Calculated properties

crystal; symmetry; case; functional; remark; result; experiment
W-Ta-Mo compound WTaMo₄; No. 65; -; PET-MAD-S 1.6 (machine-learned potential); -; "shear modulus (VRH average) 96.19 GPa; modulus of elasticity (Hill average) 247.8 GPa; Poisson's ratio (Voigt–Reuss–Hill average) 0.288; polycrystalline longitudinal elastic wave velocity vl 5.012 km s⁻¹; polycrystalline transverse sound velocity 2.735 km s⁻¹; θD from the mean sound velocity 359.6 K"; -
GaAl₃As₃Sb; No. 8; -; PBEsol; doubtful; static dielectric constant ε0 13.1; -
AgAlSe2; R-3m; -; PBEsol+D3(BJ); -; calculated electronic band gap 0.82 eV; AgAlSe2 (I-42d): band gap = 2.55 eV
AlBNAs; R3m; -2% biaxial strain in the (11-20) plane; PBEsol; -; cell volume per atom 12.0 Å3/atom; -
In₃SbSeS; No. 63; -; PET-OMAD-S (machine-learned potential); doubtful: the cell and its end members may not have kept one structure; excess enthalpy over a mechanical mixture of I4/mmm In₃SbSe₂ and I4/mmm In₃SbS₂ 0.348 meV atom⁻¹; -
AgAlO2; I-42d; -; vdW-DF2; -; cell volume per atom 13.7 Å3/atom; AgAlO2 (P63/mmc): volume = 11.09 Å³/atom (diffraction)
MgCd₃Hg₂S₆ (magnesium cadmium mercury sulfide); No. 156; uniaxial strain ε = -0.8% along [112̄0]; SevenNet-l3i5+D3(BJ) (machine-learned potential); -; lowest optical-branch frequency at the BZ center (negative for an imaginary mode) 18.02 1/cm; -
RbAgH₂I₄; No. 23; -; HSE06; without LO-TO splitting; ω_max(Γ) 650 1/cm; -
WRhNi4; F-43m; -; PBEsol; -; "lowest optical-branch frequency at the BZ center (negative for an imaginary mode) 111.9 1/cm; total EPC strength λ 0.259; electron mean free path (EMFP) at room temperature 3.792 nm"; -
Pb2Fe2OS2F2; I4/mmm; -3% biaxial strain in the (001) plane; r2SCAN+rVV10; doubtful: the run may have ended in a false, metastable or unconverged electronic or spin state; "DOS within ~0.2 eV of EF 0.221 states/eV per atom; DOS spin polarization near EF -96.32 %"; -
ordered Mg₀.₇₅Zn₀.₂₅O; No. 166; -; sX-LDA; -; calculated lowest direct bandgap 5.193 eV; -
NbS (niobium sulfide); No. 187; -; PBEsol; -; formation enthalpy -1.09 eV per atom; -
IrGe (iridium germanide); No. 198; -; rSCAN; doubtful: it includes the strain energy of another functional's geometry; formation enthalpy -0.15 eV per atom; IrGe (Pnma): formation enthalpy = -66.2 kJ/mol, or -0.343 eV per atom (by direct synthesis calorimetry)
Hf₃Zr₃C (hafnium zirconium carbide); No. 1; -; BEEF-vdW; -; formation enthalpy -0.24 eV per atom; -
Sr-Cu compound SrCu; No. 166; -; r2SCAN+SOC; -; cell volume per atom 31.1 Å3/atom; -
Ti-W compound TiW; No. 129; -; optB88-vdW; -; "DOS within ~0.2 eV of EF 1.505 states/eV per atom; average electron speed at the Fermi level 3.206 10⁵ m/s"; -
Al₂B₃N₅; No. 119; under 5 GPa pressure; PET-OMat-S (machine-learned potential); -; cell volume per atom 7.5 Å3/atom; -
Nb-Pt compound NbPt₄; No. 87; -; PBEsol; without LO-TO splitting; ω_max(Γ) 180 1/cm; -
Ti-Ag-Al compound Ti₄AgAl₃; No. 47; -; rev-vdW-DF2; -; DOS within ~0.2 eV of EF 1.016 states/eV per atom; -
RbCdCl₃ (rubidium cadmium chloride); No. 194; (101̄0)-plane biaxial strain: +1.5%, cell clamped out of plane; TASK; -; calculated electronic band gap 5.69 eV; -
Mg₂SiO₄; No. 122; -; r2SCAN; -; "lowest optical-branch frequency at the BZ center (negative for an imaginary mode) 91.93 1/cm; Tr(κL)/3 at room temperature 11.16 W/(m·K); in-plane (⊥ c) lattice thermal conductivity at room temperature 10.85 W/(m·K); lattice contribution to the c-axis thermal conductivity at room temperature 11.77 W/(m·K); orientation-averaged phonon thermal conductivity at room temperature for isotopically pure material 11.27 W/(m·K)"; Mg2SiO4 (forsterite, Pnma): thermal conductivity = 5.03 W/(m K) (293 K), thermal conductivity = 5.06 W/(m K) (293 K), thermal conductivity = 5.573 W/(m K)
CoGe (cobalt germanide); No. 62; -1% isotropic strain within the (010) plane; PET-OMAD-S (machine-learned potential); -; "elastic strain energy 0.807 meV atom⁻¹; average in-plane stress (σxx + σyy)/2 (tensile > 0) -1.008 GPa"; -
CdZn3Te2Se2; Amm2; -; MACE-MPA-0 (machine-learned potential); -; cell volume per atom 28.3 Å3/atom; -
Ti₄Bi₂Sb₅As; No. 38; -; r2SCAN; -; cell volume per atom 21.7 Å3/atom; -
MgBi₄O₈ (magnesium bismuth oxide); No. 2; (001)-plane biaxial strain: +2%, cell clamped out of plane; GW (G0W0 from HSE06); -; calculated electronic band gap 2.46 eV; -
Zr₄AgSnC₂ (zirconium silver tin carbide); No. 187; -; PBEsol; -; cell volume per atom 17.2 Å3/atom; -
Ni₂SiO₄; No. 227; -0.8% isotropic strain within the (110) plane; SevenNet-0 (machine-learned potential); -; "elastic strain energy 1.150 meV atom⁻¹; average in-plane stress (σxx + σyy)/2 (tensile > 0) -2.429 GPa"; -
WS; I41md; -; r2SCAN; -; cell volume per atom 14.4 Å3/atom; -
Mg2GeO4; P-3m1; -; r2SCAN; -; "density 4.001 g/cm3; average nearest-neighbour interatomic distance 1.848 Å; a-axis lattice constant 5.994 Å; lattice parameter c 4.941 Å; average distance from Ge to its 4 nearest neighbors 1.767 Å"; Mg2GeO4 (olivine, Pnma): density = 4.04 g/cm³
Hf₂Zr₂CN₃; No. 65; -; r2SCAN+SOC; -; DOS within ~0.2 eV of EF 0.248 states/eV per atom; -
Na₂LaScSeS₃; No. 6; +1% isotropic strain within the (010) plane; r2SCAN; without LO-TO splitting; ω_max(Γ) 277 1/cm; -
Pd-Tl compound Pd₂Tl₃; No. 164; -1.6% isotropic strain within the (101̄0) plane; optB88-vdW; -; DOS within ~0.2 eV of EF 0.302 states/eV per atom; -